Computed values

PET-OMat-S (machine-learned potential) gives trigonal PbZnSSe (P3m1) a lowest optical phonon at the zone centre (negative if imaginary) of 27.61 cm⁻¹. HSE06@PBE gives monoclinic Al4AsPSb2 (Pm) (at 3 GPa) a calculated smallest direct gap of 1.288 eV. DFT-PBE predicts that tetragonal HfZrGe2O8 (I-4) (+2% biaxial strain in the (001) plane) (remark: doubtful) has a hole mass (harmonic mean over directions) of 0.934 m_e and an energy relative to the unstrained cell of 11.01 meV/atom. DFT-PBEsol predicts that orthorhombic MnCoPt6 (Pmm2) has a formation energy of -0.11 eV per atom. rev-vdW-DF2 predicts that tetragonal monostrontium ruthenate (I4/mcm) (+2% biaxial strain in the (001) plane) has a magnetic moment of 0.33 μB per atom. Experimentally, unstrained SrRuO3 (orthorhombic distorted perovskite (GdFeO3 type), Pnma) has a saturation moment per atom of 0.28 μB (high-field magnetization). DFT-PBEsol predicts that TiSiO4 (Cmmm) (+0.75% biaxial strain in the (001) plane) (remark: doubtful) has a mean electronic relative permittivity of 5.774. DFT-PBE gives a two-dimensional structure of platinum(IV) selenide (-1.5% biaxial strain in its plane) an electron affinity of 4.25 eV. DFT (r2SCAN) gives C15 HfZn2 a volume of 16.1 Å³ per atom. Experimentally, it has a volume of 16.34 Å³/atom (diffraction). MACE-MPA-0 (machine-learned potential) predicts that orthorhombic W2In2GaC (Amm2) has a volume of 17.9 Å³ per atom. DFT-PBE predicts that HfZr3Se8 (Pmmm) (remark: doubtful) has a density of states within about 0.4 eV of the Fermi level of 0.392 states/eV per atom. PBE+D3(BJ) gives 1T-HfS2 (P-3m1) (+3% biaxial strain in the (0001) plane) an energy relative to the unstrained cell of 18.99 meV/atom and a mean in-plane stress, positive in tension of 4.582 GPa. DFT (LDA) gives tetragonal Ga2NP (P-4m2) a volume of 15.0 Å³ per atom. DFT-PBEsol gives triclinic Ge2SiCN4O2 (P1) a longest distance from C to its first shell of neighbours of 1.484 Å. DFT-PBE predicts that tetragonal CsBiNb2O7 (P4/mmm) has an electron effective mass of 0.55 electron masses. DFT (r2SCAN) predicts that tetragonal yttrium orthotantalate (P-4m2) (at 12 GPa) has a calculated band gap of 2.76 eV. Experiment gives YTaO4 (phase not stated) an optical gap of 5.1 eV (undoped, absorption and luminescence spectra). rev-vdW-DF2 predicts that tetragonal CdTeMoO6 (P-421m) (-1.5% biaxial strain in the (001) plane) has a hole mass (harmonic mean over directions) of 1.808 m_e, an energy relative to the unstrained cell of 3.875 meV/atom and a mean in-plane stress, positive in tension of -2.740 GPa.